Simulation summary

Calculations on BaMnPtO6 (P312) with r2SCAN+rVV10 yield a maximum site-projected spin moment of 2.378 μB. Experimentally, Cu2MnGeS4 (Pmn21) has an ordered moment of 4.3 μB (for Mn, neutron diffraction). With r2SCAN-L, we obtain for Cu2MnGeS4 (Pmn21) a maximum site-projected spin moment of 4.259 μB.